ordered Sn₀.₃₇₅Ge₀.₆₂₅Se₀.₁₂₅Te₀.₈₇₅ in P1, substitutional P on the Te site (site 2 of 7), site fraction 1/14; HSE06 (remark: doubtful: it includes the strain energy of another functional's geometry); substitution energy: 0.8 eV
yttrium scandium hafnium phosphide (YScHf₂P₄) in P2/m, neutral Sc vacancy, pure-element reservoirs, 32-atom supercell; PBEsol; E_form: 3.9 eV
hafnium nickel silicide (Hf₆NiSi₂) in P6̄2m, substitutional Ge on the Si site, site fraction 1/6; r2SCAN; substitution energy: 0.1 eV
zirconium iron silicide (Zr₂FeSi₂) in P4/mbm, (100) face, slab thickness = 9.2 Å; LDA; work function φ: 3.9 eV
Y-Pd-Cu compound Y₃PdCu₂ in P4/mmm, (110) face, slab thickness = 7.3 Å; mBEEF (remark: doubtful: it includes the strain energy of another functional's geometry); γ_surf: 1.1 J/m²
yttrium platinum sulfide (Y₅PtS₄) in I4/mmm, (100) face, slab thickness = 7.8 Å; HSEsol; calculated electronic band gap: 0.0 eV
CsRbIn2O2 in Cm, (010) surface, 3.6 Å film; PBEsol (remark: doubtful: the cells may differ in a second way, such as a distortion that only some of them made, so their differences needn't come from the stated change); calculated Eg^dir: 1.802 eV
Ca-Nb-Ru compound CaNb₂Ru₃ in P4/mmm, substitutional Mn on the Ru site (14-fold site), site fraction 1/12; MS-B86bl; DOS near EF (about ±0.4 eV): 0.445 states/eV per atom
WZ AlAs; r2SCAN; volume: 23 Å^3/atom [observed: AlAs (F-43m): volume = 22.67 Å³/atom (diffraction)]
Mg-In-Bi compound MgInBi in F4̄3m, neutral In vacancy, cell size N_atoms = 24; HSE06; calculated electronic gap between occupied and empty levels: 0.000 eV
Pt-Pd-Bi compound PtPd₃Bi₈ in R3̄, neutral antisite Bi on the Pd sublattice, pure-element reservoirs, 24-atom supercell; HSE06 (remark: doubtful: it includes the strain energy of another functional's geometry); E_form: 1.7 eV
Ta-Ru-Zn compound Ta₄Ru₅Zn in P4/mmm, (110) face, slab thickness = 6.7 Å; r²SCAN+SOC (remark: doubtful: it includes the strain energy of another functional's geometry); γ_surf: 2.3 J/m²
Pt2AgSe3 in P-3m1, neutral Ag-on-Pt antisite (6-fold site), 36-atom cell, from the pure elements; r2SCAN; E_form: 1.1 eV
beryllium mercury zinc telluride (Be₃HgZn₂Te₆) in P3m1, neutral Te vacancy (next to 3 Be and 1 Zn), pure-element reservoirs, 36-atom supercell; r2SCAN; E_form: 3.9 eV
Ga2 Se2 Te1 in I4₁md, substitutional S on the Se site, site fraction 1/12; vdW-DF2; calculated widest DOS gap near the Fermi level EF: 1.761 eV; calculated electronic gap between occupied and empty levels: 1.761 eV
calcium scandium platinum phosphide (Ca₂ScPt₇P₃) in I4̄m2, neutral Pt vacancy (site 3 of 4), pure-element reservoirs, 26-atom supercell; BEEF-vdW (remark: doubtful: it includes the strain energy of another functional's geometry); E_form: 1.5 eV
MgCd2Se3 in Cm, neutral Cd interstitial, 24-atom cell, from the pure elements; PBEsol+D3(BJ) (remark: doubtful: it includes the strain energy of another functional's geometry); E_form: 2.3 eV
Ge1 O1 in Pmn2₁, ultrathin sheet, 1L; rVV10; ionization potential: 5.9 eV
HfPd5Al in P4/mmm, Pt substituting for Pd (12-fold site), 1 in 20; HISS; DOS near EF (about ±0.4 eV): 0.143 states/eV per atom
Li2 O4 Se1 in P4₁22; PBEsol (remark: doubtful); hole effective mass (harmonic mean over directions): 2.919 m_0
ordered HgS₀.₇₅Se₀.₂₅ in Pmn2₁; r²SCAN+D3(BJ) (remark: doubtful: it includes the strain energy of another functional's geometry); ΔEf: -0.2 eV atom⁻¹
In6PAs2Sb3 in P1, Sn substituting for In (site 5 of 6), 1 in 12; PET-OMat-S (machine-learned potential); substitution energy: 0.3 eV
W-Ru-Cu-Ni compound W₂Ru₂Cu₃Ni in Fmmm; HSE06; volume: 13 Å^3/atom
Pd-Cu-Ag-Au compound PdCuAg₅Au in Fmm2; PET-OMAD-S (machine-learned potential); volume: 16 Å^3/atom